Simulation summary

| Crystal | Space group | System | Method | Remark | Formation energy per atom [eV/atom] | observed |
|---|---|---|---|---|---|---|
| B4 K1 Na7 O10 | P1, #1 | - | MACE-MPA-0 (machine-learned potential) | - | -2.20 | - |
| Nb1 O8 Sc2 Ta1 | P2, #3 | - | PBEsol | - | -3.24 | - |
| As2 Ba1 Mn2 | I4/mmm, #139 | magnetic ordering: ferromagnetic | rSCAN | doubtful: it includes the strain energy of another functional's geometry | -0.70 | - |
| Ag1 Co1 Sn2 | Pmn2_1, #31 | - | r2SCAN | - | 0.24 | - |
| Nb1 O8 Ru2 W1 | P2/m, #10 | - | r2SCAN | doubtful: it includes the strain energy of another functional's geometry | -1.87 | - |
| Al1 B1 N2 | C2/m, #12 | - | PET-OMAD-S (machine-learned potential) | doubtful: it includes the strain energy of another functional's geometry | -0.87 | - |
| cubic CsPbBr3 | Pm-3m, #221 | - | PET-MAD-S 1.6 (machine-learned potential) | - | -1.60 | - |
| Ag4 Cd1 La2 Mg1 | P4/mmm, #123 | - | optB88-vdW | - | -0.29 | - |
| Li2 Nb1 O7 Sr1 Ta1 | Cmmm, #65 | - | revPBE | doubtful: it includes the strain energy of another functional's geometry | -2.60 | - |
| HfTa3O8 | Pmmm | - | r2SCAN | doubtful: it includes the strain energy of another functional's geometry | -2.99 | - |
| In3 Na5 O4 | C2/m, #12 | - | PBEsol | doubtful: it includes the strain energy of another functional's geometry | -0.88 | - |
| CuNbO3 | R-3c | - | WC | - | -2.07 | - |
| Al1 Pd1 | R-3m, #166 | - | PBEsol | - | -0.74 | Al1 Pd1 (phase not stated): formation enthalpy -180 kJ/mol |
| B32 LiZn | - | - | LDA | - | -0.19 | - |
| Ti3GaN4 | Pm-3m | - | rSCAN | doubtful: it includes the strain energy of another functional's geometry | -1.42 | - |
| fluorite-type PtAl2 | - | - | PBE | - | -0.87 | formation enthalpy -252 kJ/mol (quoted from the de Boer and Pretorius compilations) |
| O4 Si1 Zr1 | P2_1/m, #11 | - | MACE-MPA-0 (machine-learned potential) | - | -3.08 | O4 Si1 Zr1 (I41/amd): formation enthalpy -2024 kJ/mol, or -3.496 eV/atom (298 K, NIST-JANAF thermochemical tables) |
| Ca1 S2 Se1 Zn2 | P3m1, #156 | - | PBEsol | - | -1.05 | - |
| Ga1 In1 O6 Sc2 | Cm, #8 | - | LDA | - | -2.86 | - |
| Ta5NbN6 | P-62m | - | optB86b-vdW | doubtful: it includes the strain energy of another functional's geometry | -1.37 | - |
| Ge4 S1 Se3 | Pm, #6 | - | LDA | doubtful: it includes the strain energy of another functional's geometry | -0.23 | - |
| Bi1 Sb1 Te3 | - | two-dimensional structure | LDA | doubtful: it includes the strain energy of another functional's geometry | -0.10 | - |
| Cu5 W1 | R-3c, #167 | - | PBE | - | 0.34 | - |
| Mo2 S3 Te1 | Imm2, #44 | - | LDA | doubtful: it includes the strain energy of another functional's geometry | -0.98 | - |
| C1 Li6 Se1 | P-6m2, #187 | - | MACE-MPA-0 (machine-learned potential) | - | -0.26 | - |
| Nb1 O8 V2 W1 | P2/m, #10 | - | PBE | - | -2.33 | - |
| B4NSb3 | Pmm2 | - | PBE+D3 | doubtful: it includes the strain energy of another functional's geometry | 0.53 | - |
| Ca1 K1 Nb1 O6 Zr1 | F-43m, #216 | - | AM05 | - | -3.01 | - |
| Pd1 Si8 Ti7 | Pm, #6 | - | MACE-MPA-0 (machine-learned potential) | - | -0.68 | - |
| In2 S1 Te2 | - | two-dimensional structure | PET-MAD-S 1.6 (machine-learned potential) | - | -0.42 | - |
| Hf1 I8 Ti1 | P2, #3 | - | PET-MAD-S 1.6+D3(BJ) (machine-learned potential) | - | -1.24 | - |
| Cu4 Mg1 O5 | R-3m, #166 | - | PBEsol | doubtful | -0.95 | - |